At the r²SCAN level, hexagonal AgBiCu3In [P-6m2] shows a volume of 18.1 Å³/atom.

According to GGA-PBEsol, orthorhombic NiSi (nickel monosilicide) [Pmmn] (+1.2% uniaxial strain along [010]) has a volume of 11.3 Å³/atom. Measurements on unstrained NiSi (Pnma) find a volume of 12.15 Å³/atom (diffraction).

According to r2SCAN+D3(BJ), trigonal GeSe4Sn [P-3m1] (+2.4% uniaxial strain along [0001]) has a volume of 25.1 Å³/atom.

At the PET-MAD-S 1.6 (machine-learned potential) level, Tl4PbTe3 [I4/mcm] (+2.25% biaxial strain in the (001) plane) shows a volume of 34.3 Å³/atom. In experiments on unstrained Tl4PbTe3 (I4/mcm), the volume is 31.96 Å³/atom (diffraction).

At the LDA level, rutile (titanium dioxide) shows a volume of 10.1 Å³/atom. Experimentally, it has a volume of 10.41 Å³/atom (diffraction).

At the GGA-PBE level, tetragonal LuS4Ta [P-4m2] shows a volume of 20.6 Å³/atom.

At the PET-MAD-S 1.6 (machine-learned potential) level, tetragonal InN2Sc [P4/mmm] shows a volume of 12.0 Å³/atom.

At the PET-OMat-S (machine-learned potential) level, orthorhombic Co2NiPt [Cmmm] shows a volume of 12.3 Å³/atom.

At the GGA-PBEsol level, MgAc4HgGe2 [R-3m] shows a volume of 30.1 Å³/atom.

At the GGA-PBEsol level, orthorhombic HfO9Sr3Ti2 [Cmmm] shows a volume of 12.5 Å³/atom.

According to MACE-MPA-0 (machine-learned potential), Sn2GeC2 [R3m] has a volume of 17.0 Å³/atom.

At the optB88-vdW level, rock-salt hafnium carbide [Fm-3m] (-1% biaxial strain in the (110) plane) shows a volume of 12.4 Å³/atom.

According to MACE-MPA-0 (machine-learned potential), HfSiO4 [P63mc] has a volume of 23.4 Å³/atom. In the lab, HfSiO4 (I41/amd) shows a volume of 10.73 Å³/atom (diffraction).

At the PET-OMat-S+D3(BJ) (machine-learned potential) level, rhombohedral Mg3O4Zn [R-3m] (-1.5% biaxial strain in the (10-10) plane) shows a volume of 9.3 Å³/atom.

According to LDA, monoclinic CO6Si2 [C2] (at 8 GPa) has a volume of 9.3 Å³/atom.

According to GGA-PBEsol, rhombohedral AgAl2Ni [R-3m] has a volume of 14.2 Å³/atom.